Simulation summary

[r²SCAN] Co3Si7 [Im-3m], no spin: formation energy = -0.24 eV per atom
[r²SCAN+D4] triclinic AsPS3 [P1]: net magnetic moment = 0.00 μB per atom
[derived from HSE06 and from r²SCAN's bands fitted to HSE06's (with spin-orbit coupling)] CuBSeS [Cc], temperature: 300, bands: hse06, carriers: holes, doping: 19: computed band gap with spin-orbit coupling = 2.36 eV
[r²SCAN+rVV10] orthorhombic RbAuTe [Pmma]: volume = 35.4 Å³ per atom [measured: volume 36.20 Å³/atom (diffraction)]
[GGA-PBEsol] tetragonal AcAlSi [I41md]: resistivity at 300 K = 36.6 μΩ cm
[HSE06 with spin-orbit coupling] orthorhombic PoO(OH)F [P212121]: band gap with spin-orbit coupling in HSE06 = 3.50 eV, spin splitting at the valence edge in HSE06 = 15 meV, Rashba coefficient of the valence edge in HSE06 = 0.24 eV Å, share of the valence edge's spins on one axis in HSE06 = 92 %, overall share of the valence edge's spins on one axis in HSE06 = 92 %, spin splitting at the conduction edge in HSE06 = 51 meV
[GGA-PBEsol] trigonal NaOs3O9 [P-3m1]: spin polarisation of the current, negative for the minority spin = 0.0 %
[r²SCAN] Si2O(PO4)2 [P-1]: electronic permittivity = 2.64, lowest optical vibration = 117 cm⁻¹, highest vibration at Γ, with the longitudinal shift = 1301 cm⁻¹, polar coupling factor 1/ε∞ − 1/ε0 = 0.224
[r²SCAN] monoclinic TlSeH [P21/m]: density-of-states mass of the electrons = 0.31 mₑ, electron mass in the lightest direction = 0.25 mₑ, electron mass in the heaviest direction = 0.40 mₑ, electrons' distance to the next band at their edge = 0.42 eV, density-of-states mass of the holes = 0.58 mₑ, hole mass in the lightest direction = 0.26 mₑ
[r²SCAN] RbSrRh4As4 [Cmmm]: width of the hyperbolic range of photon energy = 0.00 eV, chroma C* = 8, lightness L* = 71, redness a* = -7, yellowness b* = 4, least plasma energy over polarisations = 2.93 eV
[HSE] trigonal In2O2(CN2) [P-3m1]: computed least direct gap = 3.41 eV
[r²SCAN] orthorhombic Ge2N3H [Cmc21]: static dielectric constant = 7.7